DFT (LDA) gives a sheet of W$_{2}$SSe$_{3}$ (Pmc2$_{1}$) (1 ML) (remark: doubtful) a conduction band minimum below the vacuum level of 4.1 eV.

PBE0@PBE predicts that c-BN(110) (7.7 Å thick) has a calculated direct band gap of 5.343 eV. Experimentally, BN (hexagonal (h-BN), P63/mmc) has a smallest direct gap of 6.45 eV (film, doped, 300 K, photocurrent excitation spectroscopy).

DFT (LDA) predicts that GeNiSi(110) (F$\bar{4}$3m) (7.8 Å thick) has an electronic density of states near the Fermi level (within about 0.2 eV) of 0.281 states/eV per atom.

DFT-r2SCAN gives cubic GaP(110) (3.8 Å thick) a conduction band minimum below the vacuum level of 3.7 eV. In experiments on it, the electron affinity is 3.74 eV ((110) face, photoemission ionisation energy less the band gap).

DFT-PBEsol predicts that As substituting for Ge (next to 2 Pb and 2 Si) in PbSi2Ge3 (Imm2) (16.7% As) has an electronic density of states near the Fermi level (within about 0.4 eV) of 0.249 states/eV per atom.

DFT-PBEsol predicts that the (11-20) surface of CdZnSeTe (R3m) (8.8 Å film) (remark: doubtful: it includes the strain energy of another functional's geometry) has a surface energy of 0.3 J m⁻².

optB88-vdW predicts that a neutral S vacancy (site 1 of 4) in NbMo3S4Se4 (Pm) (24-atom cell) has an electronic density of states near the Fermi level (within about 0.4 eV) of 0.180 states/eV per atom.

PET-OMat-S (machine-learned potential) gives Pt$_{2}$NiPdSi$_{4}$ (Pm) a formation enthalpy of -0.6 eV per atom.

DFT-r2SCAN predicts that Sn$_{3}$Si$_{3}$C$_{2}$Ge$_{4}$ (Pmm2) has an electronic density of states near the Fermi level (within about 0.4 eV) of 0.112 states/eV per atom.

PW91 gives wurtzite ZnO(10$\bar{1}$0) (11.4 Å thick) an E$_{vac}$ − E$_{VBM}$ of 6.0 eV. Measurements on it find an ionisation energy of 7.82 eV ((10-10) face).

PET-OMat-S (machine-learned potential) gives chalcopyrite CuGaS$_{2}$(110) (7.5 Å thick) a surface energy of 0.4 J m⁻².

DFT-PBEsol gives Co2ZrSi2 (Fmmm) a volume per atom of 13 Å3/atom.